DFT results

Formula, Space group, System, Functional, Remark, Result, experiment
Nb2C, P-3m1, -, GGA-PBE, -, lattice parameter a 3.132 Å; c lattice constant 4.980 Å; ρ 7.766 g/cm³; nearest-neighbor distance averaged over all atoms 2.194 Å; shortest interatomic distance 2.194 Å, "a = 3.128, c = 4.974 Å (Mo2C type, pseudohexagonal), density = 7.85 g/cm³ (Mo2C type, x-ray)"
HfNbN2, P-6m2, "O substituting for N, 1 in 18", GGA-PBE, -, "near-Fermi-level density of states (DOS, window half-width ≈ 0.4 eV) 0.342 states/eV per atom", -
β-GaAlO3, C2/m, "(100) surface, 17.7 Å film", vdW-DF, doubtful: it includes the strain energy of another functional's geometry, γ_surf 0.85 J/m2, -
Bi2ZnTe4, R-3m, "2D sheet, thickness 1 layer", HSE, -, computed lowest direct bandgap 1.602 eV, -
Ba2SnPbO6, P4/mmm, -, GGA-PBEsol, -, cell volume per atom 14.9 Å³ per atom, -
Mg2GeZnO4, P2/m, -, MACE-MPA-0 (machine-learned potential), -, shear modulus (VRH average) 47.14 GPa; E_Hill 126.3 GPa; highest zone-center phonon frequency of the computed cell 501.9 cm⁻¹; Poisson's ratio (Voigt–Reuss–Hill average) 0.339; polycrystalline P-wave velocity 6.365 km s⁻¹; transverse sound velocity v_t of the polycrystalline aggregate 3.139 km s⁻¹, -
Al4CuTi, P4/nmm, -, GGA-PBE, -, "near-Fermi-level density of states (DOS, window half-width ≈ 0.4 eV) 0.684 states/eV per atom", -
SiGe, P3m1, "neutral Si vacancy (V_Si) (site 2 of 4), in the silicon-rich limit, using a cell of 32 atoms", PET-OMAD-S (machine-learned potential), -, E_f 2.53 eV, -
ZrTe2, -, sheet, HSE, "doubtful: the k-points may have missed a band edge, or a crossing of bands", CBM depth below vacuum 4.81 eV, -
bulk Janus 3R-MoSSe, -, "2D sheet, 2L", PBE+D3(BJ), -, cleavage energy 0.61 J/m2, -
α-KHF2, -, -, PBE0@PBE, -, computed bandgap 10.25 eV, -
TiSiC2, R3m, -, WC, -, computed largest gap near E_F 1.279 eV; computed ε(lowest unoccupied) − ε(highest occupied) 1.279 eV, -
CrMoB4, R-3m, "B-site P (P_B) (site 4 of 4), 4.17% P doping", LDA, -, "near-Fermi-level density of states (DOS, window half-width ≈ 0.4 eV) 0.373 states/eV per atom", -
Al2TeSe, -, sheet, r2SCAN+D4, -, E_vac − E_VBM 5.73 eV, -
Zn3CdMg2S6, P3m1, "neutral S vacancy (V_S) (site 6 of 6), simulation box of 36 atoms", GGA-PBE, -, average outward relaxation of the first-neighbor shell around the defect -0.046 Å; greatest distance moved by any host atom 0.752 Å, -
CuZnF4, I4/mcm, -, GGA-PBE, doubtful, computed bandgap 1.05 eV, -
RuHfSr2O6 (100), I4/m, 8.5 Å thick film, GGA-PBE, -, nearest-neighbor distance averaged over all atoms 2.074 Å; extent of the slab's atomic coordinates along the surface normal 7.798 Å; shortest interatomic distance 1.824 Å, -
Ga2SeS, P3m1, -, PET-OMAD-S+D3(BJ) (machine-learned potential), -, cell volume per atom 21.5 Å³ per atom, -
Hg2SSe (11-20), P3m1, 6.4 Å thick film, GGA-PBEsol, -, CBM depth below vacuum 4.45 eV, -
WZ InP, -, -, HSE06@PBE, -, computed lowest direct bandgap 1.133 eV, "InP (P63mc): band gap = 1.42 eV (nanostructure, 300 K, photoluminescence)"
Mg2Zn2H5F3, Cm, -, r2SCANh, -, computed bandgap 3.67 eV, -
trigonal Te, P3221, "substitutional Bi impurity (Bi_Te), substitution level 1/27", PBE+D3(BJ), -, computed ε(lowest unoccupied) − ε(highest occupied) 0.000 eV, -
PdNiAg2, Pmmm, "(110) surface, 9.1 Å film", GGA-PBE, -, "near-Fermi-level density of states (DOS, window half-width ≈ 0.2 eV) 1.002 states/eV per atom; spin polarisation of the electronic states near the Fermi level -65.84 %; maximum atom-resolved spin moment 0.578 Bohr magnetons", -
wurtzite InSb (11-20), -, 7.0 Å thick film, PBE+D3, -, computed lowest direct bandgap 1.116 eV, "bulk InSb (zincblende, F-43m): band gap = 0.18 eV (298 K)"